With DFT (LDA), we obtain for PrB6 (space group Pm-3m) a mean atomic volume of 10 Å3/atom. Experiment gives PrB6 (Pm-3m) a volume of 10.00 Å³/atom (diffraction).
With revPBE+D3, we obtain for hexagonal phosphorus pentoxide a mean atomic volume of 14 Å3/atom. As measured, it has a volume of 14.59 Å³/atom (diffraction).
Calculations on tetragonal AuBr3Cs perovskite (space group No. 139) with HSE06+D3 yield a mean atomic volume of 33 Å3/atom.
With r2SCAN+D4, we obtain for rutile tin dioxide (space group No. 136) a mean atomic volume of 12 Å3/atom. In experiments on it, the volume is 11.92 Å³/atom (diffraction).
With B3LYP, we obtain for B11 TiAu (space group P4/nmm) a mean atomic volume of 17 Å3/atom. Experimentally, TiAu (Pm-3m) has a volume of 17.23 Å³/atom (diffraction).
Calculations on CdI6Tl4 (space group No. 128) with revPBE (remark: it relaxed far from the starting structure) yield a mean atomic volume of 48 Å3/atom. Measurements on it find a volume of 37.20 Å³/atom (293 K, diffraction).
With LAK, we obtain for Hg3Te4Tl2 (space group No. 15) a mean atomic volume of 39 Å3/atom. Experiment gives it a volume of 31.42 Å³/atom (293 K, diffraction).
With DFT-PBEsol, we obtain for kieserite-type FeSO4·H2O a mean atomic volume of 10 Å3/atom. Measurements on it find a volume of 10.12 Å³/atom (193 K, diffraction).
With r2SCAN+rVV10, we obtain for Ga4SnSe7 (space group Pc) a mean atomic volume of 26 Å3/atom. Experiment gives it a volume of 26.25 Å³/atom (293 K, diffraction).
Calculations on CrBr3 (space group R-3) with MS2 yield a mean atomic volume of 29 Å3/atom. When it is measured, the volume is 25.74 Å³/atom (diffraction).
With DFT-PBEsol, we obtain for Cu2ZnGeSe4 (space group I-4) a mean atomic volume of 21 Å3/atom. Measurements on Cu2ZnGeSe4 (I-42m) find a volume of 21.73 Å³/atom (diffraction).
With rVV10, we obtain for aluminum antimonide (AlSb) a mean atomic volume of 31 Å3/atom. Measurements on it find a volume of 28.86 Å³/atom (diffraction).
With HSEsol, we obtain for P2Se5 (space group P21/c) a mean atomic volume of 27 Å3/atom. As measured, P2Se5 (P21/c) has a volume of 26.97 Å³/atom (295 K, diffraction).
With r2SCAN+D3, we obtain for zinc arsenide (Zn3As2) (space group No. 137) a mean atomic volume of 20 Å3/atom. Experiment gives it a volume of 20.33 Å³/atom (diffraction).
Calculations on LaP12Ru4 (space group No. 204) with r2SCAN0 yield a mean atomic volume of 15 Å3/atom.
With HSE06+D3, we obtain for GeRu2Ti (space group No. 225) a mean atomic volume of 13 Å3/atom.
With HSE06+D3, we obtain for alpha-cadmium arsenide (space group No. 142) a mean atomic volume of 25 Å3/atom. In experiments on it, the volume is 25.36 Å³/atom (100 K, diffraction).
Calculations on beta-lead dioxide (space group No. 136) with DFT (r2SCAN) yield a mean atomic volume of 14 Å3/atom. As measured, PbO2 (P42/mnm) has a volume of 13.88 Å³/atom (diffraction).
Calculations on CsCl-type RhSc with optB88-vdW yield a mean atomic volume of 17 Å3/atom. In the lab, RhSc (Pm-3m) shows a volume of 16.45 Å³/atom (diffraction).
Calculations on h-yttrium manganite (space group No. 185) with rVV10 yield a mean atomic volume of 13 Å3/atom. Measurements on it find a volume of 12.49 Å³/atom (diffraction).
With B3LYP, we obtain for In3Ru (space group No. 136) a mean atomic volume of 24 Å3/atom.
With r2SCANh, we obtain for ZnSeO3 (space group Pbca) a mean atomic volume of 13 Å3/atom. When it is measured, the volume is 13.40 Å³/atom (diffraction).
With vdW-DF2, we obtain for rock salt cesium fluoride (space group No. 225) a mean atomic volume of 29 Å3/atom. As measured, it has a volume of 27.11 Å³/atom (diffraction).
Calculations on vacancy-ordered double perovskite Rb2TeBr6 (space group Fm-3m) with DFT (LDA) yield a mean atomic volume of 32 Å3/atom.